Simulation summary

## SrLiAs (Pnma)
DFT-HSE06 results
average volume per atom: 23.1 Å3/atom
measured: volume 23.13 Å³/atom (295 K, diffraction)